DFT results

When Ca3 Li4 N6 Si2 in C2/m, #12 is calculated with r2SCAN, Reuss's bound at 300 K, the Reuss bulk modulus at 300 K by r2SCAN is 99.4 GPa.

We ran r2SCAN, Reuss's bound at 300 K on TbNi6Ge4 in R-3m and found that its Reuss bulk modulus at 300 K by r2SCAN is 138.9 GPa.

When Ba2 Sb3 Zn2 in C2/m, #12 is calculated with r2SCAN+rVV10, Reuss's bound at 300 K, the Reuss bulk modulus at 300 K by r2SCAN is 38.9 GPa.

When B1 Cu2 In1 Se4 in I-42m, #121 is calculated with r2SCAN, Reuss's bound at 300 K, the Reuss bulk modulus at 300 K by r2SCAN is 72.9 GPa.

We ran r2SCAN+rVV10, Reuss's bound at 300 K on Ge1 Ti2 in P-62m, #189 and found that its Reuss bulk modulus at 300 K by r2SCAN is 137.5 GPa.

When antiperovskite Y3TlC is calculated with r2SCAN, Reuss's bound at 300 K, the Reuss bulk modulus at 300 K by r2SCAN is 80.4 GPa.

We ran r2SCAN, Reuss's bound at 300 K on Cr3Si-type Mo3Si and found that its Reuss bulk modulus at 300 K by r2SCAN is 258.3 GPa.

We ran r2SCAN, Reuss's bound at 300 K on double perovskite Ba2NiWO6 and found that its Reuss bulk modulus at 300 K by r2SCAN is 137.7 GPa.

We ran r2SCAN, Reuss's bound at 300 K on ordered ZnGe0.5Si0.5P2 in I-4, #82 and found that its Reuss bulk modulus at 300 K by r2SCAN is 86.3 GPa.

When NaCl-type YC is calculated with r2SCAN, Reuss's bound at 300 K, the Reuss bulk modulus at 300 K by r2SCAN is 125.0 GPa.

When Ga2 S3 in R-3c, #167 is calculated with r2SCAN, Reuss's bound at 300 K, the Reuss bulk modulus at 300 K by r2SCAN is 92.3 GPa. Experimentally, Ga2 S3 (Cc) has a bulk modulus of 47 GPa (powder, high-pressure X-ray diffraction).

We ran r2SCAN, Reuss's bound at 300 K on Co1 La4 Ni1 in Pmc2_1, #26 and found that its Reuss bulk modulus at 300 K by r2SCAN is 37.8 GPa.

We ran r2SCAN, Reuss's bound at 300 K on perovskite GdScO3 and found that its Reuss bulk modulus at 300 K by r2SCAN is 168.8 GPa.

We ran r2SCAN, Reuss's bound at 300 K on Ba1 In1 O3 in Pm-3m, #221 and found that its Reuss bulk modulus at 300 K by r2SCAN is 107.6 GPa.

We ran r2SCAN, Reuss's bound at 300 K on Cu2 S1 Se2 Si1 in Cmc2_1, #36 and found that its Reuss bulk modulus at 300 K by r2SCAN is 72.7 GPa.

When S4 Sc3 in I4/mmm, #139 is calculated with r2SCAN, Reuss's bound at 300 K, the Reuss bulk modulus at 300 K by r2SCAN is 84.4 GPa.

When S8 Sc1 Ti4 in R-3m, #166 is calculated with r2SCAN, Reuss's bound at 300 K, the Reuss bulk modulus at 300 K by r2SCAN is 63.1 GPa.

When Lu1 Os2 Si2 in I4/mmm, #139 is calculated with r2SCAN, Reuss's bound at 300 K, the Reuss bulk modulus at 300 K by r2SCAN is 182.3 GPa.

When Pt1 Ti2 in I4/mmm, #139 is calculated with r2SCAN, Reuss's bound at 300 K, the Reuss bulk modulus at 300 K by r2SCAN is 165.4 GPa.

When N6 Ta5 in P6_3/mcm, #193 is calculated with r2SCAN, Reuss's bound at 300 K, the Reuss bulk modulus at 300 K by r2SCAN is 299.7 GPa. Measurements on it find a bulk modulus of 287 GPa (powder, synchrotron XRD in a diamond anvil cell to 41 GPa).

We ran r2SCAN+rVV10, Reuss's bound at 300 K on Se2 Ta3 Te4 in C2/m, #12 and found that its Reuss bulk modulus at 300 K by r2SCAN is 26.0 GPa.

We ran r2SCAN, Reuss's bound at 300 K on Nd3 Te4 in I4/mmm, #139 and found that its Reuss bulk modulus at 300 K by r2SCAN is 46.2 GPa.

We ran r2SCAN, Reuss's bound at 300 K on Fe5Pd7 in C2/m and found that its Reuss bulk modulus at 300 K by r2SCAN is 164.1 GPa.

We ran r2SCAN, Reuss's bound at 300 K on rock-salt YN and found that its Reuss bulk modulus at 300 K by r2SCAN is 163.7 GPa.

When Li6 O7 V2 in P-1, #2 is calculated with r2SCAN, Reuss's bound at 300 K, the Reuss bulk modulus at 300 K by r2SCAN is 100.1 GPa.

When F5 Ga1 O1 Ti1 in P1, #1 is calculated with r2SCAN, Reuss's bound at 300 K, the Reuss bulk modulus at 300 K by r2SCAN is 21.2 GPa.

We ran r2SCAN, Reuss's bound at 300 K on As2 Co1 La1 Ni1 in I-4m2, #119 and found that its Reuss bulk modulus at 300 K by r2SCAN is 93.1 GPa.

We ran r2SCAN, Reuss's bound at 300 K on A15 Mo3Os in Pm-3n, #223 and found that its Reuss bulk modulus at 300 K by r2SCAN is 296.3 GPa.

We ran r2SCAN, Reuss's bound at 300 K on La1 P2 Rh2 in P4/nmm, #129 and found that its Reuss bulk modulus at 300 K by r2SCAN is 151.1 GPa.

We ran r2SCAN, Reuss's bound at 300 K on Pd5Al6 in Immm and found that its Reuss bulk modulus at 300 K by r2SCAN is 143.2 GPa.

When Ca1 Pd2 Sc1 in Fm-3m, #225 is calculated with r2SCAN, Reuss's bound at 300 K, the Reuss bulk modulus at 300 K by r2SCAN is 82.1 GPa.

We ran r2SCAN, Reuss's bound at 300 K on hexagonal Pd2Si and found that its Reuss bulk modulus at 300 K by r2SCAN is 176.3 GPa.